DFT results

triclinic YIn2ScO6 (space group P1)
functional: PBEsol
bulk modulus: 157 GPa

monoclinic Ga2Al2TeSe5 (space group Cm)
functional: MACE-MPA-0+D3(BJ) (machine-learned potential)
energy of formation: -0.65 eV/atom

tetragonal CsKH2I4 (space group I422)
functional: HSE06
lowest optical phonon at the zone centre (negative if imaginary): 14.14 cm⁻¹

beta-CdP2
functional: HSE06
volume: 23.4 Å³/atom
experiment: volume 23.04 Å³/atom (diffraction)

trigonal Se (space group P3121), +1.5% uniaxial strain along [1-100], other dimensions held
functional: optB88-vdW
remark: doubtful: it relaxed to a cell whose proportions differ from the given one's by over 8%
calculated smallest direct gap: 0.727 eV
experiment: unstrained Se (P3221): smallest direct gap 1.95 eV (at an unstated temperature)

rhombohedral NaScPb2O6 (space group R3)
functional: PBEsol
lowest optical phonon at the zone centre (negative if imaginary): 119.7 cm⁻¹

NaBiW2O8 (space group I-4)
functional: r²SCAN0
calculated smallest direct gap: 5.873 eV
experiment: NaBiW2O8 (alloy, I41/a): band gap 3.5 eV (300 K, optical transmission)

tetragonal BaCuTe2 (space group I-4m2)
functional: SevenNet-l3i5 (machine-learned potential)
elastic constant C44: 16.11 GPa
Poisson's ratio (Hill average): 0.328
longitudinal speed of sound in a polycrystal: 3.356 km/s
transverse speed of sound in a polycrystal: 1.698 km/s
elastic Debye temperature: 181.0 K